Simulation summary

Formula; Space group; measured; Functional; Volume [Å3/atom]
In7 Pt2 Sc1; I4/mmm, #139; -; r²SCAN; 22.5
Cd1 Cl9 Mg2 Rb3; P-3m1, #164; -; r²SCAN+rVV10; 25.6
Pd6 Pt5 Zr1; Immm, #71; -; r²SCAN; 15.4
Cl4 H4 In1 N1; I41/a, #88; -; r²SCAN+rVV10; 18.2
Cu1 O1 S1 Y1; P4/nmm, #129; -; r²SCAN; 15.1
ordered In0.5Ga1.5Sn; Cmmm, #65; -; r²SCAN; 22.6
La5 Ru1; C2/m, #12; -; r²SCAN; 33.2
Ge2 Ni2 U1; I4/mmm, #139; volume 15.96 Å³/atom (diffraction); r²SCAN; 16.1
C9H11IO3; P-1, #2; volume 10.49 Å³/atom (295 K, diffraction); r²SCAN+rVV10; 9.8
Cu1 Ge1 La3; C2/m, #12; -; r²SCAN; 29.3
MnSn2F11; C2; -; r²SCAN+U; 12.7
Ca1 Li1 P1; Pnma, #62; -; r²SCAN; 19.0
Y2AlSe; Cmcm; -; r²SCAN; 24.6
Au1 In3 Pt4 Sr2; P-4m2, #115; -; r²SCAN; 22.4
Au2 Pd15 Sr2; R-3m, #166; -; r²SCAN; 17.4
Cs3 F7 Y1; Cm, #8; -; r²SCAN; 22.7